Calculated properties

When CdZn2S2Se [P3m1] is calculated with Stillinger-Weber (force field), the mean atomic volume is 22.2 Å³ per atom.

We ran PBE on Li6PAs [P4/mmm] and found that its minimum optical phonon frequency ω_min at the Γ point (imaginary modes negative) is 61.60 cm-1.

When Sn2CuO3 [P4/nmm] is calculated with rev-vdW-DF2, the mass density is 5.741 g/cm³, the mean nearest-neighbour distance is 2.151 Å, the lattice constant a is 3.837 Å, the c lattice constant is 13.71 Å and the average distance from the Cu site to its 4 nearest neighbors is 1.965 Å.

When MgHgSeTe [R3m] is calculated with r2SCAN, the mean atomic volume is 30.9 Å³ per atom.

When SnAs2S4 [Pnma] is calculated with PET-MAD-S 1.6 (machine-learned potential) (remark: without LO-TO splitting), the highest Γ-point phonon frequency is 373 cm-1.

When BaLaBiI8 [C2] is calculated with LDA, the hole conductivity effective mass (directional harmonic mean) is 0.806 m₀.

When rock-salt LaSb (ε_biax = +1.5% in the (001) plane) is calculated with PET-OMat-S (machine-learned potential) (remark: without LO-TO splitting), the highest Γ-point phonon frequency is 114 cm-1.

When PtCu2 [P-3m1] is calculated with WC, the mean atomic volume is 12.9 Å³ per atom.

We ran PBEsol on NaAu4Sb2 [R-3m] and found that its DOS near E_F (about ±0.2 eV) is 0.263 states/eV per atom.

We ran r2SCAN on BaCaHf2O6 [P4/mmm] and found that its mean atomic volume is 14.1 Å³ per atom.

We ran PBEsol on InGaAl2N4 [P3m1] and found that its mean atomic volume is 11.9 Å³ per atom.

We ran revPBE+D3(BJ) on Cu2ZnSnO4 [P4mm] (at 3 GPa) and found that its DOS near E_F (about ±0.2 eV) is 0.264 states/eV per atom.

We ran MACE-MPA-0 (machine-learned potential) on Ru2PtNiSi4 [Pm] and found that its formation energy is -0.63 eV per atom.

We ran MACE-MPA-0 (machine-learned potential) on Ag2TaNbO6 [Cm] (remark: doubtful) and found that its minimum optical phonon frequency ω_min at the Γ point (imaginary modes negative) is 36.73 cm-1.

When La4Mn3NiSi4 [Pmm2] is calculated with PBEsol, the mean atomic volume is 19.5 Å³ per atom.

We ran PBEsol on AgSbTe2 [R-3m] and found that its ρ_0λ within the basal plane is 23.36 10⁻¹⁶ Ω m² and its ρλ product along [001] is 22.42 10⁻¹⁶ Ω m².

In experiments on HfSiO4 (I41/amd), the highest zone-centre phonon is 1022 cm⁻¹ (powder, Raman spectroscopy). When HfSiO4 [Cmmm] is calculated with AM05 (remark: without LO-TO splitting), the highest Γ-point phonon frequency is 851 cm-1.

We ran PBEsol on VCr3Si4 [R3] (+0.8% biaxial strain in the (0001) plane) and found that its strain perpendicular to the (0001) plane is -0.564 %.

When Pb2SiGe3 [P3m1] is calculated with optB88-vdW (remark: doubtful: it includes the strain energy of another functional's geometry), the formation energy is 0.33 eV per atom.

We ran GFN1-xTB (tight binding) on WMoS4 [P-6m2] (+1% biaxial strain in the (0001) plane) (remark: doubtful: it relaxed to a cell whose proportions differ from the given one's by over 8%) and found that its ΔE vs. the undeformed cell is 2.273 meV atom⁻¹ and its mean in-plane stress σ_∥ (positive = tensile) is 2.070 GPa.

In experiments on unstrained HfO2 (P21/c), the volume is 11.53 Å³/atom (diffraction). When rutile HfO2 (uniaxial strain ε = -1% along [100]) is calculated with CHGNet 0.3.0 (machine-learned potential), the mean atomic volume is 12.7 Å³ per atom.

We ran PBE on an isolated sheet of Re2SSe3 (at the lattice parameters of W2SSe3) and found that its DOS near E_F (about ±0.2 eV) is 0.343 states/eV per atom.

In the lab, unstrained GeO2 (P42/mnm) shows an electronic permittivity of 4.4 (along c). In the lab, unstrained GeO2 (tetragonal, rutile, P42/mnm) shows a refractive index of 2.05. We ran PBEsol on rutile GeO2 [P42/mnm] (uniaxial strain ε = +1.6% along [100]) and found that its minimum optical phonon frequency ω_min at the Γ point (imaginary modes negative) is 156.5 cm-1, its mean clamped-ion dielectric constant is 4.424 and its n_avg (long-wavelength limit, mean over directions) is 2.103.

In the lab, Bi (phase not stated) shows a band gap of 0.8 eV (monolayer, planar honeycomb bonded to SiC(0001), topologically nontrivial gap). When Bi [Fm-3m] is calculated with PBE, the computed energy gap is 0.00 eV.

We ran PBE on ZnSnO3 [R32] (-1.2% biaxial strain in the (0001) plane) and found that its strain perpendicular to the (0001) plane is 0.991 %.

We ran r²SCAN+D3(BJ) on Mo3ReS8 [Pmm2] (ε_biax = -3% in the (010) plane) and found that its DOS near E_F (about ±0.4 eV) is 0.213 states/eV per atom, its ΔE vs. the undeformed cell is 25.57 meV atom⁻¹ and its mean in-plane stress σ_∥ (positive = tensile) is -7.960 GPa.

When InGaAl3Sb5 [Imm2] is calculated with PBEsol, the average electron effective mass is 0.05 m₀.

We ran r2SCAN on Zn2SSe [P3m1] (remark: doubtful: it includes the strain energy of another functional's geometry) and found that its formation energy is -0.91 eV per atom.

When InGaAl2Se6 [R3] (+2% axial strain along [11-20] at fixed cross-section) is calculated with HSE06@PBE (remark: doubtful: the step to a band edge, which was taken from another method's bands, may not hold here), the computed energy gap is 0.79 eV.

We ran PBEsol on Na2Mg5Sn3 [I4/mmm] (+2.25% biaxial strain in the (001) plane, other dimensions held) and found that its DOS near E_F (about ±0.2 eV) is 0.321 states/eV per atom, its ΔE vs. the undeformed cell is 4.158 meV atom⁻¹ and its mean in-plane stress σ_∥ (positive = tensile) is 1.175 GPa.

We ran PBE on Nb4AlC3 [P63/mmc] (-1.5% biaxial strain in the (11-20) plane) and found that its DOS near E_F (about ±0.4 eV) is 0.295 states/eV per atom, its ΔE vs. the undeformed cell is 8.434 meV atom⁻¹ and its mean in-plane stress σ_∥ (positive = tensile) is -6.879 GPa.

We ran PBEsol on TiSi2O6 [C2] (ε_biax = -0.5% in the (100) plane) and found that its minimum optical phonon frequency ω_min at the Γ point (imaginary modes negative) is 76.56 cm-1, its mean clamped-ion dielectric constant is 2.902 and its n_avg (long-wavelength limit, mean over directions) is 1.704.